Simulation summary

1. Ba2LuBiO6 [Fm-3m]: MACE-MPA-0 (machine-learned potential) relative energy vs. the R-3 polymorph 4.51 meV atom⁻¹
2. GaAuCl₄ [#2]: PBEsol+D3(BJ) effective mass of electrons 0.63 m₀
3. TaSn₂VTe₇Se [#6]: r2SCAN-L reflectance (589 nm) 41.04 %, 589 nm refractive index 2.816, optical constant k at λ = 589 nm 2.131, 193 nm refractive index 1.230, optical constant k at λ = 193 nm 1.964
4. Cr₃V₃Ge₂ [#155]: r2SCAN meta-GGA unit-cell parameter a 6.545 angstrom, c-axis lattice parameter 8.031 angstrom, calculated density 7.591 g/cm^3, mean nearest-neighbour distance 2.382 angstrom
5. p-chloranil (C₆Cl₄O₂), -1.5% biaxial strain in the (001) plane: r2SCAN+D3(BJ) calculated bandgap 1.5 eV
6. SnCo₂Ni₅ [#139]: r2SCAN meta-GGA B0 197 GPa
7. MnI3 [P63/mcm], spins up-down-up-down: r2SCAN+rVV10 net spin moment 0.0 Bohr magnetons per atom
8. TiTa2CoAl8 [Pmm2]: TASK density of electronic states g(E) within roughly 0.4 eV on either side of the Fermi level 0.440 states/eV per atom
9. AuFeSb₄ [#10]: DFT (PBEsol) density of electronic states g(E) within roughly 0.2 eV on either side of the Fermi level 0.477 states/eV per atom
10. In₅P₂Bi₂Sb [#5], +0.75% biaxial strain in the (001) plane: DFT (PBEsol) E(ε) − E(0) 0.578 meV atom⁻¹, mean in-plane stress (negative in compression) 0.500 GPa
11. SiH₈ [#119], at 1 GPa: G0W0+BSE exciton binding energy (lowest direct state) 2.150 eV, energy of the first bright exciton 8.819 eV, BSE refractive index at 589 nm 1.562
12. In₂AgMnTe₄ [#121]: r2SCAN meta-GGA (remark: doubtful: it includes the strain energy of another functional's geometry) enthalpy of formation -0.4 eV atom⁻¹
13. CaPtP6 [C2/m]: DFT (PBEsol) Hill-averaged shear modulus GH 27.54 GPa, E_VRH 69.75 GPa, Poisson's ratio from the Hill-averaged bulk and shear moduli 0.266, longitudinal wave velocity of the polycrystalline aggregate 4.416 km/s, aggregate shear-wave velocity VS 2.492 km/s, Debye temperature from elastic constants 305.5 K
14. CrNb4 [C2/m]: MACE-MPA-0 (machine-learned potential) Hill-averaged shear modulus GH 35.09 GPa, E_VRH 99.07 GPa, Poisson's ratio from the Hill-averaged bulk and shear moduli 0.411, longitudinal wave velocity of the polycrystalline aggregate 5.293 km/s, aggregate shear-wave velocity VS 2.052 km/s, Debye temperature from elastic constants 270.0 K
15. Ga₃Co [#136]: DFT (PBEsol) volume 15 Å³ per atom; vs lab value: volume = 15.60 Å³/atom (diffraction)
16. SnCoMnTi [#216]: PET-OMat-S (machine-learned potential) lowest ω_opt(Γ) (< 0 if imaginary) 218.6 1/cm
17. LaZnHfAs3 [P21/m], +2.4% uniaxial strain along [001]: r2SCAN meta-GGA density of electronic states g(E) within roughly 0.4 eV on either side of the Fermi level 0.109 states/eV per atom, E(ε) − E(0) 3.305 meV atom⁻¹, applied uniaxial stress (σ > 0 for tension) 1.762 GPa
18. ReCsCl₆ [#166], at 2 GPa: DFT (PBEsol) net spin moment 0.2 Bohr magnetons per atom
19. C2H6Cl5TaS [Cmc21]: DFT-LDA hole effective mass mh* harmonically averaged over directions 6.825 m₀
20. Mg₂BaAs₂O₈ [#148]: TASK calculated lowest direct bandgap 5.812 eV
21. RuAsTe [#4]: TM calculated lowest direct bandgap 1.021 eV
22. SnPdSc [#189]: r2SCAN meta-GGA unit-cell parameter a 7.516 angstrom, c-axis lattice parameter 3.589 angstrom, calculated density 7.664 g/cm^3, mean nearest-neighbour distance 2.804 angstrom, minimum first-shell coordination distance d_min of Pd 2.736 angstrom, distance from Pd to its farthest first-shell neighbor 2.946 angstrom; vs lab value: a = 7.471, c = 3.62 Å (Fe2P type)
23. K₂SI₃Br₃ [#42], +1.6% biaxial strain in the (001) plane: HSE06 hybrid DFT (remark: doubtful) hole effective mass mh* harmonically averaged over directions 0.859 m₀
24. ZnCoTa₂ [#123]: PET-OMat-S (machine-learned potential) volume 15 Å³ per atom
25. Ir₈Ge [#139]: DFT-LDA density of electronic states g(E) within roughly 0.2 eV on either side of the Fermi level 1.188 states/eV per atom
26. ZrVI6 [P-31m]: DFT-LDA calculated bandgap 0.0 eV
27. SnAlCo₄Mn₂ [#166]: optB88-vdW density of electronic states g(E) within roughly 0.2 eV on either side of the Fermi level 0.425 states/eV per atom, spin polarization around the Fermi energy 82.15 %, largest local magnetic moment (spin contribution) 2.881 μB
28. ordered CdGe₀.₅Si₀.₅N₂ [#121], +1.5% biaxial strain in the (001) plane: PET-OMAD-S (machine-learned potential) E(ε) − E(0) 4.123 meV atom⁻¹, mean in-plane stress (negative in compression) 3.471 GPa
29. GeBi₂Se₂Te₂ [#166], at 2 GPa: DFT-LDA density of electronic states g(E) within roughly 0.2 eV on either side of the Fermi level 0.401 states/eV per atom
30. Mg2CoZn3 [R-3m]: MACE-MPA-0 (machine-learned potential) elastic tensor component C44 49.26 GPa, Poisson's ratio from the Hill-averaged bulk and shear moduli 0.253, longitudinal wave velocity of the polycrystalline aggregate 5.033 km/s, aggregate shear-wave velocity VS 2.893 km/s, Debye temperature from elastic constants 384.1 K
31. RuCo6Ni [P4/mmm]: AM05 (remark: doubtful: it includes the strain energy of another functional's geometry) enthalpy of formation 0.1 eV atom⁻¹
32. In2BiTe [R-3m]: r2SCAN meta-GGA density of electronic states g(E) within roughly 0.2 eV on either side of the Fermi level 0.349 states/eV per atom, ⟨vF⟩ 9.851 10⁵ m/s